Computed values

According to PBEsol, RbNi3HgS2 (R-3m) has a volume of 21.6 Å³ per atom.

Experiment gives YCrB4 (Pbam) a volume of 9.87 Å³/atom (diffraction). According to r2SCAN, YCrB4 (Cmmm) has a volume of 9.8 Å³ per atom.

According to r2SCAN, ScTi2N3 (P-3m1) has a volume of 10.0 Å³ per atom.

At the r²SCAN+rVV10 level, Ti5CuSb2 (I4/mcm) shows a volume of 17.2 Å³ per atom.

At the PBEsol level, BaZn2Si2 (I4/mmm) shows a volume of 19.7 Å³ per atom.

According to PBEsol, HfTi2C (Cmmm) has a volume of 15.2 Å³ per atom.

According to r2SCAN, ordered LiBeSb0.5As0.5 (P-4m2) has a volume of 15.2 Å³ per atom.

According to r2SCAN, ZrOsP (Pnma) has a volume of 15.4 Å³ per atom.

Experiment gives In2Ge2O7 (C2/m) a volume of 12.54 Å³/atom (diffraction). According to HSE06, thortveitite-type indium germanate has a volume of 13.0 Å³ per atom.

At the r2SCAN level, sodium lanthanum sulfide (I41/amd) shows a volume of 25.6 Å³ per atom.

At the r2SCAN level, KSi2N3 (Cmc21) shows a volume of 11.2 Å³ per atom.

According to PBE, Li2InGa2 (R-3m) has a volume of 18.8 Å³ per atom.

At the r2SCAN level, Ba2Mn2SbAsF2 (P4mm) shows a volume of 23.3 Å³ per atom.

Measurements on MoB (I41/amd) find a volume of 10.23 Å³/atom (diffraction). At the r2SCAN level, molybdenum monoboride (I41/amd) shows a volume of 10.3 Å³ per atom.

In experiments on SiBr2 (C2/c), the volume is 34.42 Å³/atom (250 K, diffraction). According to optB86b-vdW, silicon dibromide (Pnma) has a volume of 31.1 Å³ per atom.

According to r2SCAN, RbAu4HgP2 (I4/mmm) has a volume of 31.3 Å³ per atom.

At the r2SCAN level, K2Li3AlSe4 (C222) shows a volume of 23.9 Å³ per atom.

According to r2SCAN, KZnInBrCl3 (Pnma) has a volume of 31.0 Å³ per atom.

According to r²SCAN+rVV10, Pb2NbS2 (R3m) has a volume of 23.4 Å³ per atom.

According to r²SCAN+rVV10, InSiHS (P-3m1) has a volume of 21.4 Å³ per atom.

According to r2SCAN, LiAsSeS (Cc) has a volume of 21.1 Å³ per atom.

At the r²SCAN+rVV10 level, Cs2PdICl5 (I4mm) shows a volume of 30.5 Å³ per atom.

According to r2SCAN, sodium hexafluorohafnate (P42/mnm) has a volume of 14.5 Å³ per atom.

At the r2SCAN level, arsenopyrite-type RuSbTe shows a volume of 22.4 Å³ per atom.